{"compound": "TaWN₂", "space_group": "Imm2, orthorhombic", "system": "(100)-oriented surface, 7.2 Å thick film", "method": "GGA-PBEsol", "density of electronic states g(E) within roughly 0.2 eV on either side of the Fermi level [states/eV per atom]": 0.466}
{"compound": "CaHfIrZn", "space_group": "F4̄3m, cubic", "system": "(110)-oriented surface, 7.0 Å thick film", "method": "GGA-PBEsol", "WF [eV]": 3.61}
{"compound": "Co₂NiSi₆", "space_group": "Immm, orthorhombic", "system": "(001)-oriented surface, 11.2 Å thick film", "method": "GGA-PBE", "WF [eV]": 4.93}
{"compound": "WSSe", "space_group": "R3m", "system": "sheet, 3 layers", "method": "PBE+D3(BJ)", "remark": "doubtful", "conduction band minimum below the vacuum level [eV]": 3.27}
{"compound": "WMoSe3Te", "space_group": "C2/m", "system": "sheet, 2 layers", "method": "r2SCAN+D3(BJ)", "CBM effective mass [mₑ]": 0.51}
{"compound": "LT-TiPtGe", "system": "(110)-oriented surface, 10.5 Å thick film", "method": "GGA-PBE", "remark": "doubtful: it includes the strain energy of another functional's geometry", "surface energy [J m⁻²]": 1.94}
{"compound": "Au3In2GaSb2", "space_group": "Pmm2", "method": "PET-OMAD-S (machine-learned potential)", "atomic volume [Å^3/atom]": 23.7}
{"compound": "gallium(III) antimonide", "space_group": "I4̄m2, tetragonal", "method": "GGA-PBEsol", "density of electronic states g(E) within roughly 0.2 eV on either side of the Fermi level [states/eV per atom]": 0.377, "⟨vF⟩ [10⁵ m/s]": 12.36}
{"compound": "WN", "space_group": "P63mc", "system": "S substituting for N, 1 in 18", "method": "GGA-PBE", "unit cell dimension a [Å]": 2.970, "length of lattice vector c [Å]": 6.377, "average nearest-neighbor distance at the 4-coordinate dopant site [Å]": 2.477, "atomic volume change ΔΩ/Ω0 [%]": 2.682}
{"compound": "CoBr₂Cl", "space_group": "Cmcm, orthorhombic", "method": "GGA-PBE", "computed band gap [eV]": 0.65}
{"compound": "CrOCl", "system": "sheet", "method": "HSEsol", "computed band gap [eV]": 3.30}
{"compound": "carbon", "system": "two-dimensional structure", "method": "GGA-PBEsol", "WF [eV]": 4.31}
{"compound": "GeBi2Te4", "space_group": "R3m", "system": "sheet, 1 layer", "method": "r2SCAN+rVV10", "remark": "doubtful", "ionization potential (IP) [eV]": 5.38}
{"compound": "HfSnO₄", "space_group": "Cmmm, orthorhombic", "system": "(100)-oriented surface, 6.7 Å thick film", "method": "SevenNet-l3i5 (machine-learned potential)", "surface energy [J m⁻²]": 0.75}
{"compound": "Cs₂CrFeCl₆", "space_group": "C2/m, monoclinic", "method": "vdW-DF", "remark": "doubtful", "density of electronic states g(E) within roughly 0.4 eV on either side of the Fermi level [states/eV per atom]": 0.496, "spin polarization near the Fermi level [%]": -8.23}
{"compound": "ZrSi₂N₄", "space_group": "Pm, monoclinic", "method": "GGA-PBE", "⟨ε∞⟩": 5.762, "long-wavelength index of refraction (isotropic average)": 2.400}
{"compound": "nickel disilicide", "system": "slab cut parallel to the (111) plane, ≈9-Å-thick layer", "method": "BLYP", "WF [eV]": 4.17}
{"compound": "MnSbS₃", "space_group": "R3̄, rhombohedral", "system": "neutral Va_S, pure-element reservoirs, 30-atom supercell", "method": "rVV10", "energy of formation [eV]": 1.02}
{"compound": "ordered InSe₀.₅S₀.₅", "space_group": "R3m, rhombohedral", "system": "two-dimensional structure, 1 monolayer", "method": "LDA", "remark": "doubtful", "conduction band minimum below the vacuum level [eV]": 4.95}
{"compound": "Ba₂Sr₂Hf₃ZrO₁₂", "space_group": "P1̄, triclinic", "method": "MACE-MPA-0+D3(BJ) (machine-learned potential)", "shear sound speed (polycrystalline) [km s⁻¹]": 3.478, "ΘD (elastic) [K]": 474.2}
{"compound": "LaCoSi", "space_group": "P4/nmm, tetragonal", "system": "(100)-oriented surface, 4.1 Å thick film", "method": "GGA-PBE", "conduction band minimum below the vacuum level [eV]": 2.99}
{"compound": "Zr₂N", "space_group": "P4₂/mnm, tetragonal", "method": "GGA-PBEsol", "formation energy [eV per atom]": -1.41}
{"compound": "In₆Ga₂Se₃S₅", "system": "two-dimensional structure", "method": "GGA-PBEsol", "remark": "doubtful", "ionization potential (IP) [eV]": 6.26}
{"compound": "TiTaW2", "space_group": "Cmm2", "system": "(010) surface, 6.9 Å film", "method": "EAM (force field)", "surface energy [J m⁻²]": 2.08}
{"compound": "TiNbCuAl5", "space_group": "P4/mmm", "system": "Ta substituting for Nb, 1 in 4", "method": "r²SCAN", "substitution energy E_sub [eV]": 0.35}
{"compound": "ZnSb₂", "space_group": "Pa3̄, cubic", "system": "(001)-oriented surface, 16.4 Å thick film", "method": "r2SCAN+D4", "density of electronic states g(E) within roughly 0.2 eV on either side of the Fermi level [states/eV per atom]": 0.414}
{"compound": "ordered Mg₀.₅Cd₀.₅Ag", "space_group": "Fm3̄m, cubic", "system": "(110)-oriented surface, 9.3 Å thick film", "method": "GGA-PBEsol", "remark": "doubtful", "density of electronic states g(E) within roughly 0.2 eV on either side of the Fermi level [states/eV per atom]": 0.370}
{"compound": "wurtzite CdTe", "space_group": "P63mc", "system": "(10-10) surface, 11.9 Å film", "method": "PBE0@PBE", "computed band gap [eV]": 2.59, "experiment": "CdTe (P63mc): band gap 1.47 eV (film, UV-Vis absorption)"}
{"compound": "BeOs2Si", "system": "(110) film, about 8 Å thick (on the ordered crystal's own axes), with V for the outermost Be", "method": "GGA-PBE", "WF [eV]": 4.81}
{"compound": "Heusler TiRu2Al", "space_group": "Fm-3m", "system": "(110) surface, 6.4 Å film", "method": "optB88-vdW", "density of electronic states g(E) within roughly 0.2 eV on either side of the Fermi level [states/eV per atom]": 0.655}
{"compound": "ZrTiSn₂S₈", "space_group": "P2, monoclinic", "system": "two-dimensional structure, 1 monolayer", "method": "MACE-MPA-0+D3(BJ) (machine-learned potential)", "cleavage energy Ecl [J m⁻²]": 0.46}
{"compound": "Fe₅Co₄Ni", "space_group": "Cmmm, orthorhombic", "method": "GGA-PBEsol", "unit cell dimension a [Å]": 3.941, "lattice parameter b [Å]": 19.68, "length of lattice vector c [Å]": 2.830}